Simulation summary

[r2SCAN+rVV10] tetragonal TlBr2 (#88): volume = 35.2 Å³/atom [experiment: TlBr2 (Pnna): volume = 36.14 Å³/atom (diffraction)]
[r2SCAN meta-GGA] orthorhombic Sn2CuLa (#63): ΔH_f = -0.60 eV/atom
[DFT (PBE)] trigonal Bi2Mg3: volume = 28.6 Å³/atom
[r2SCAN+D4] monoclinic Th2ScAgSe6 (#14): volume = 24.8 Å³/atom